Q: What does MACE-MPA-0 (machine-learned potential) give for TiSi3O8 (#5)?
A: The volume is 16.7 Å³ per atom.

Q: What does PET-OMAD-S (machine-learned potential) give for HfHgGa (#187)?
A: The volume is 18.6 Å³ per atom.

Q: What does PBE+D4 give for MgZnF4 (Cmmm) (-2.25% biaxial strain in the (001) plane)?
A: The volume is 11.5 Å³ per atom.

Q: What does DFT-PBEsol give for PdSi (#59) (at p = 1.5 GPa)?
A: The volume is 13.8 Å³ per atom.
As measured, PdSi (Pnma) at ambient pressure has a volume of 14.65 Å³/atom (diffraction).

Q: What does SevenNet-0 (machine-learned potential) give for Cs4MgAs2Cl12 (#166)?
A: The volume is 31.9 Å³ per atom.

Q: What does rev-vdW-DF2 give for WRuP2Br2 (#187)?
A: The volume is 19.2 Å³ per atom.

Q: What does MACE-MPA-0 (machine-learned potential) give for In2Al2PBi3 (Pmm2)?
A: The volume is 32.3 Å³ per atom.

Task: estimate the rev-vdW-DF2 result for GaAlBN3 (Cm) (at 4 GPa).
Answer: volume 9.2 Å³ per atom

Task: estimate the MACE-MPA-0 (machine-learned potential) result for TiNbN2 (#156).
Answer: volume 12.4 Å³ per atom

Task: estimate the optB88-vdW result for SnHfO3 (R-3) (-1.5% biaxial strain in the (0001) plane).
Answer: volume 17.4 Å³ per atom

Task: estimate the PET-OMat-S (machine-learned potential) result for SrCdO2 (#123).
Answer: volume 15.7 Å³ per atom

Q: What does CHGNet 0.3.0 (machine-learned potential) give for LaFeO3 (#74)?
A: The volume is 12.5 Å³ per atom.
In experiments on LaFeO3 (Pnma), the volume is 12.11 Å³/atom (diffraction).

Q: What does MACE-MPA-0 (machine-learned potential) give for Mn8CN (Fm-3m)?
A: The volume is 10.6 Å³ per atom.

Q: What does DFT-PBE give for Zr3Te2S (R32)?
A: The volume is 22.1 Å³ per atom.

Task: estimate the DFT (LDA) result for HfSnO4 (#65).
Answer: volume 12.1 Å³ per atom

Task: estimate the PBE+D3(BJ) result for WVAs2Cl2 (P-6m2) (at 2 GPa).
Answer: volume 16.8 Å³ per atom

Q: What does PET-OMat-S (machine-learned potential) give for FeGa2Te4 (#111)?
A: The volume is 31.1 Å³ per atom.

Task: estimate the PET-MAD-S 1.6 (machine-learned potential) result for BaZrIn6 (P4/mmm) (+2% uniaxial strain along [001]).
Answer: volume 26.3 Å³ per atom

Task: estimate the DFT-PBEsol result for BaSrZrSnO6 (#216) (+1.6% biaxial strain parallel to (001)).
Answer: volume 14.3 Å³ per atom

Q: What does PET-OMat-S+D3(BJ) (machine-learned potential) give for LaBiFe2O6 (#146) (-4.5% biaxial strain parallel to (11-20))?
A: The volume is 11.6 Å³ per atom.

Q: What does DFT-PBEsol give for ordered Hf0.4Ti0.6N (#166)?
A: The volume is 10.2 Å³ per atom.

Task: estimate the PET-OMat-S (machine-learned potential) result for Au7Ag3Sn2Bi3 (#156) (at p = 3 GPa).
Answer: volume 22.8 Å³ per atom

Q: What does DFT-PBEsol give for In2Ga3AlP6 (#8) (at p = 9 GPa)?
A: The volume is 18.0 Å³ per atom.

Q: What does PBE+U give for ScMn4B3O10 (#8)?
A: The volume is 10.8 Å³ per atom.

Q: What does non-SCC DFTB (tight binding) give for Si2C3 (#160) (remark: doubtful: it relaxed to a cell whose proportions differ from the given one's by over 8%)?
A: The volume is 10.7 Å³ per atom.

Task: estimate the MEAM (force field) result for MnFe2Ni9 (#123) (+1.5% biaxial strain parallel to (110)).
Answer: volume 11.5 Å³ per atom

Task: estimate the SevenNet-l3i5 (machine-learned potential) result for Hf5CuSn3 (#193) (at p = 4 GPa).
Answer: volume 20.0 Å³ per atom

Task: estimate the DFT-PBEsol result for NaCl-type ZrS.
Answer: volume 17.3 Å³ per atom
Experimentally, ZrS (P4/nmm) has a volume of 19.88 Å³/atom (diffraction).

Task: estimate the MACE-MPA-0 (machine-learned potential) result for NiCrO4 (#63) (+0.8% biaxial strain parallel to (001)).
Answer: volume 12.4 Å³ per atom
In the lab, unstrained NiCrO4 (Cmcm) shows a volume of 11.51 Å³/atom (diffraction).

Task: estimate the MACE-MPA-0 (machine-learned potential) result for IrCoSi2 (#4) (uniaxial strain ∥ [001]: +1.2%).
Answer: volume 12.2 Å³ per atom

Task: estimate the DFT-PBEsol result for VTa2NbSe8 (Pmmm).
Answer: volume 22.0 Å³ per atom

Q: What does DFT-PBE give for ordered Sn0.2Si0.8C (#156)?
A: The volume is 11.6 Å³ per atom.